Computed values

At the r²SCAN level, L12 ScGa₃ (remark: doubtful) shows an average Fermi velocity of 6.368 10⁵ m/s. According to PBEsol, SrMg2Sb2 (P-3m1) (+2% biaxial strain in the (0001) plane) has a lowest zone-center optical phonon frequency (negative if imaginary) of 72.32 cm^-1, an isotropic average of the lattice thermal conductivity tensor at room temperature of 5.559 W m⁻¹ K⁻¹, a κ_L perpendicular to c at room temperature of 5.761 W m⁻¹ K⁻¹, a lattice thermal conductivity parallel to c (300 K) of 5.155 W m⁻¹ K⁻¹ and a direction-averaged lattice contribution to the thermal conductivity at room temperature with every element isotopically pure of 5.641 W m⁻¹ K⁻¹. At the Tersoff (force field) level, zinc monoxide (ZnO) (F4̄3m, cubic) ((001) plane strained biaxially by -2%) shows an E(ε) − E(0) of 5.995 meV atom⁻¹ and an average in-plane normal stress (+ tensile, − compressive) of -4.248 GPa. At the GLLB-SC level, zinc-blende boron monophosphide (at 3 GPa) shows an electron band mass of 0.31 mₑ. Experiment gives BP (zincblende, F-43m) at ambient pressure an electron mass of 0.67 m_e (300 K). At the PBEsol level, WTiC (R3m, rhombohedral) shows a volume of 12.4 A^3/atom. At the PBEsol level, YAg (Pm3̄m, cubic) shows a volume of 23.0 A^3/atom. Experiment gives it a volume of 23.52 Å³/atom (diffraction). At the r²SCAN level, rutile ruthenia shows an average DOS within approximately ±0.2 eV of the Fermi level of 0.485 states/eV per atom. According to r²SCAN, PbZnS₂ (P4̄m2, tetragonal) has a mass density of 5.290 g/cm³, an average distance from each atom to its closest neighbor of 2.488 Å, a unit-cell parameter a of 4.058 Å, a unit-cell parameter c of 6.418 Å and a mean Pb-site bond distance (CN = 4) of 2.833 Å.